compound, space group, system, theory, remark, V/N [Å³ per atom], lab value
MoTi4C5, I4/m, -, PET-OMAD-S (machine-learned potential), -, 9.9, -
rock-salt AlN, -, biaxially strained by -2% in the (110) plane, MEAM (force field), -, 8.3, unstrained AlN (P63mc): volume = 10.43 Å³/atom (diffraction)
cubic ordered Al0.25In0.75P, P-43m, -, PBEsol, -, 24.0, -
tetragonal HfSiO4, I-4m2, -, rMS-RPBEl, -, 23.2, HfSiO4 (I41/amd): volume = 10.73 Å³/atom (diffraction)
orthorhombic La3TaO7, C222_1, -, LDA, doubtful, 14.6, -
tetragonal ordered CdSe0.5Te0.5, I-42d, -, PBEsol, -, 31.0, -
monoclinic H2HgF4, C2/m, external pressure of 6 GPa, HSE06+D3, -, 10.1, -
orthorhombic Rb2TeS2, Cmc2_1, biaxially strained by +1% in the (001) plane, r2SCAN, -, 33.5, -
rhombohedral FrKCl2, R-3m, -, HSE06, -, 38.6, -
GeSi4, I-4m2, at 0.5 GPa, GFN1-xTB (tight binding), -, 22.3, -
tetragonal Hf4SnPbAs6, I-42m, biaxially strained by -0.8% in the (100) plane, HSE06, -, 20.1, -
Rb2PdAsP, P21/m, +2.4% biaxial strain in the (001) plane, PET-MAD-S 1.6 (machine-learned potential), -, 30.3, -
tetragonal PbCd4SeTe4, I4/mmm, -, HISS, -, 28.0, -
monoclinic NaLa2TlTe4, P2/m, -, r2SCAN, -, 37.0, -
tetragonal BaCuZn3, I4mm, -, r2SCAN-L, -, 21.4, -
hexagonal RuGa2Al6, P-62m, -, AM05, -, 15.7, -